## K2UO4 (I4/mmm)
r²SCAN results
electronic contribution to the dielectric constant: 3.56
ionic part of the relative permittivity: 8.34
refr. index: 1.89
optical birefringence: 0.246
reflectivity below the band gap: 0.094
electronic contribution to the polarizability: 13.7 Å³ per formula unit

## zinc metagermanate (ZnGeO₃) (Amm2)
r²SCAN results
electronic contribution to the dielectric constant: 3.11
ionic part of the relative permittivity: 3.38
refr. index: 1.76
optical birefringence: 0.157
reflectivity below the band gap: 0.076
electronic contribution to the polarizability: 6.99 Å³ per formula unit

## La₅GaSe₈ (I4̄)
r²SCAN and r²SCAN+rVV10 results
electronic contribution to the dielectric constant: 9.03
ionic part of the relative permittivity: 20.9
refr. index: 3.00
optical birefringence: 0.051
reflectivity below the band gap: 0.251
electronic contribution to the polarizability: 64.7 Å³ per formula unit

## Ca5Ge3O11 (P-1)
r²SCAN results
electronic contribution to the dielectric constant: 3.16
ionic part of the relative permittivity: 7.80
refr. index: 1.78
optical birefringence: 0.031
reflectivity below the band gap: 0.078
electronic contribution to the polarizability: 25.9 Å³ per formula unit

## stannic sulfide (SnS₂) (Fd3̄m)
r²SCAN results
electronic contribution to the dielectric constant: 6.37
ionic part of the relative permittivity: 6.20
refr. index: 2.52
optical birefringence: 0.000
reflectivity below the band gap: 0.187
electronic contribution to the polarizability: 10.9 Å³ per formula unit
experiment: SnS2 (CdI2 type, P-3m1): size of the birefringence = 0.69 (single crystal, at 690 nm); SnS2 (P-3m1): electronic permittivity = 5.7 (along c), refractive index = 2.16 (along c)

## RbGaCl4 (Pnma)
HSE06 results
electronic contribution to the dielectric constant: 2.52
refr. index: 1.59
optical birefringence: 0.007
reflectivity below the band gap: 0.052
electronic contribution to the polarizability: 14.2 Å³ per formula unit

## MgCd₄S₅ (R3m)
r²SCAN and r²SCAN+rVV10 results
electronic contribution to the dielectric constant: 5.09
ionic part of the relative permittivity: 3.17
refr. index: 2.26
optical birefringence: 0.011
reflectivity below the band gap: 0.149
electronic contribution to the polarizability: 33.8 Å³ per formula unit

## terbium(III) nitride (TbN) (Fm3̄m)
HSE06 results
electronic contribution to the dielectric constant: 9.10
refr. index: 3.02
optical birefringence: 0.000
reflectivity below the band gap: 0.252
electronic contribution to the polarizability: 5.21 Å³ per formula unit